DFT results

DFT-PBEsol run on CaScAu (P-62m) finished: density of states within about 0.2 eV of the Fermi energy = 1.088 states/eV per atom
DFT-r2SCAN run on Mn2FeCoN4 (I-4) finished: density of states within about 0.2 eV of the Fermi energy = 0.729 states/eV per atom
DFT (LDA) run on B35 FeGe finished: density of states within about 0.2 eV of the Fermi energy = 0.903 states/eV per atom, spin polarization near the Fermi level = -65.88 %, highest spin magnetic moment among all atomic sites = 1.147 μB; vs measured: ordered moment = 1.6 μB (single crystal, for Fe, 4.2 K, single-crystal neutron diffraction)
DFT-PBEsol run on hexagonal TiB2 (P6/mmm), using the CrB2 cell parameters finished: density of states within about 0.2 eV of the Fermi energy = 0.089 states/eV per atom, isotropic shear modulus μ (Hill approximation) = 367.7 GPa, Young's modulus E in the Hill approximation = 854.2 GPa, elastic stiffness constant C11 = 915.8 GPa, elastic stiffness constant C12 = 125.5 GPa, elastic stiffness constant C13 = 244.1 GPa; vs measured: unstrained TiB2 (P6/mmm): shear modulus = 259 GPa (polycrystal, dynamic resonance), Young's modulus = 565 GPa (polycrystal, 293 K, evaluated trend of published measurements), C12 = 56.5 GPa (single crystal, 300 K, rectangular parallelepiped resonance); unstrained TiB2 (hexagonal, P6/mmm): C11 = 690 GPa (single crystal, 298 K), C13 = 99 GPa